DFT results

Crystal; Symmetry; Case; Method; Remark; Result; lab value
Ru3CoAl4; P4/mmm, #123; Pt replacing Co (PtCo), 1 in every 4 substituted; HSE06; -; substitution energy E_sub -2.11 eV; -
beta-GaSe; P63/mmc; Pt substituting for Se, 1 in 16; DD-r²SCANH; -; "theoretical largest gap near EF 1.601 eV; theoretical E_gap (HOMO-LUMO) 1.601 eV"; undoped GaSe (P63/mmc): band gap = 2.01 eV (295 K, photoluminescence peak)
Si2C (disilicon carbide); I4_1/amd, #141; (1 1 0) face, 8.0 Å thin film; MACE-MPA-0 (machine-learned potential); -; surface formation energy 2.06 J/m2; -
Pt2BiTe3; P-3m1; -; r2SCAN; -; "cell length a 8.166 Å; c-axis lattice parameter 5.428 Å"; -
TiCu3Al2; P6_3/mmc, #194; In replacing Al (InAl), 1 in every 12 substituted; LDA; -; D(E) averaged from about 0.4 eV below to about 0.4 eV above EF 0.471 states/eV per atom; -
SnGeSi10; P3m1, #156; -; HISS; -; "theoretical largest gap near EF 0.644 eV; theoretical E_gap (HOMO-LUMO) 0.644 eV"; -
Rh2Pd13; P-1, #2; -; PBEsol; -; "D(E) averaged from about 0.4 eV below to about 0.4 eV above EF 1.694 states/eV per atom; spin polarization around the Fermi energy -1.14 %; largest on-site spin moment 0.128 μ_B"; -
melilite-type Sr2MnGe2OS6; -; P replacing O (PO), 1 in every 4 substituted; r²SCAN+rVV10; "not the ground state; doubtful: the run may have ended in a false, metastable or unconverged electronic or spin state"; "theoretical largest gap near EF 1.179 eV; theoretical E_gap (HOMO-LUMO) 0.415 eV"; undoped Sr2MnGe2OS6 (P-421m): band gap = 3.51 eV (optical)
LaCoIn5; P4/mmm, #123; Sr replacing La (SrLa), 1 in every 4 substituted; OFR2; -; D(E) averaged from about 0.4 eV below to about 0.4 eV above EF 0.465 states/eV per atom; -
FeCoAs; P31m, #157; Mn replacing Co (MnCo), 1 in every 9 substituted; r2SCAN; -; "cell length a 6.073 Å; c-axis lattice parameter 3.557 Å; average distance from the dopant site to its 12 nearest neighbors 2.616 Å; change in cell volume per atom 0.868 %"; -
Ru2RhAl3; P-3m1, #164; neutral Al vacancy (VAl) (next to 2 Rh and 6 Ru), 36-atom supercell; HSE12s; -; D(E) averaged from about 0.4 eV below to about 0.4 eV above EF 0.383 states/eV per atom; -
NaBaScSi2O7; P2_1/m, #11; neutral O vacancy (VO) (site 3 of 5), 24-atom supercell; HSE06; -; "theoretical largest gap near EF 4.028 eV; theoretical E_gap (HOMO-LUMO) 4.028 eV"; -
K2Li2TiSe4; C222, #21; -; r²SCANh; -; theoretical band-gap energy 2.77 eV; -
InGa4P2Sb3; R3m; -; MS0; -; D(E) averaged from about 0.4 eV below to about 0.4 eV above EF 0.038 states/eV per atom; -
BaY2Ag3; -; (110) surface slab, slab thickness of about 8 Å, indexed in the ordered cell, Ba atoms nearest the surface replaced with Sr; PBEsol; -; D(E) averaged from about 0.2 eV below to about 0.2 eV above EF 1.024 states/eV per atom; -
MoRh3Al2; P4/mmm, #123; (1 1 0) face, 6.1 Å thin film; r²SCAN+rVV10; -; surface formation energy 2.72 J/m2; -
Au3In4Sn2; P-3m1, #164; neutral Sn vacancy (VSn), 36-atom supercell, referenced to the pure elements; PBEsol; -; defect formation energy 0.89 eV; -
ZrRhP; Pnma, #62; Au replacing Rh (AuRh), 1 in every 8 substituted; HSE06; -; substitution energy E_sub 2.96 eV; -
Sr3Ag8Sn; Cm; -; PBEsol; -; D(E) averaged from about 0.4 eV below to about 0.4 eV above EF 0.411 states/eV per atom; -
BiAs7Se12; Pm, #6; -; PBEsol; -; average electron effective mass 0.23 m_e; -
HfZr2Ga2; P4/mbm, #127; (1 0 1) face, 11.5 Å thin film; r2SCAN; -; D(E) averaged from about 0.2 eV below to about 0.2 eV above EF 0.931 states/eV per atom; -
Sc3PdGa2; -; (101) surface slab, ~9 Å thick ({310} of the parent cubic lattice); r2SCAN; -; electron work function 3.64 eV; -
Mg4Cu5Zn; P4/mmm, #123; -; HSE06; -; D(E) averaged from about 0.2 eV below to about 0.2 eV above EF 0.228 states/eV per atom; -
CaMg2Au2; I4/mmm; Cd substituting for Mg, 1 in 10; HSE06; -; D(E) averaged from about 0.4 eV below to about 0.4 eV above EF 0.367 states/eV per atom; -
Na2HfI6; R-3, #148; -; LDA; -; directional harmonic mean hole mass ⟨1/mh*⟩⁻¹ 0.699 m_e; -
ZrPd2Zn2; -; (100) surface slab, slab thickness of about 11 Å, indexed in the ordered cell, Pd atoms nearest the surface replaced with Pt; PBEsol; -; theoretical band-gap energy 0.00 eV; -
LaIrZn; P-6m2, #187; (11-20) face, 4.3 Å thin film; HSEsol; doubtful: it includes the strain energy of another functional's geometry; surface formation energy 0.90 J/m2; -
CdSe; P42/mnm; (001) surface, 8.6 Å film; PBEsol; -; EA 4.27 eV; CdSe (hexagonal, P63mc): electron affinity = 4.95 eV
LiLa2CuO2S2; P-4m2, #115; Cd replacing Cu (CdCu), 1 in every 4 substituted; PBEsol+D3(BJ); doubtful: it includes the strain energy of another functional's geometry; substitution energy E_sub 1.64 eV; -
Nb2V3Al; P6_3/mmc, #194; (10-10) face, 8.4 Å thin film; r²SCAN+rVV10; -; surface formation energy 2.87 J/m2; -
Sr3Pd; Cmcm; -; MGGAC; -; D(E) averaged from about 0.4 eV below to about 0.4 eV above EF 0.733 states/eV per atom; -
La4Si3; I-43d, #220; neutral N interstitial defect (N_i), 28-atom supercell; HSE06; -; D(E) averaged from about 0.4 eV below to about 0.4 eV above EF 0.367 states/eV per atom; -